Compound; Method; Mean atomic volume [Å³/atom]; expt.
NaCl-type NaI; DFT-PBE; 34.9; volume = 33.90 Å³/atom (diffraction)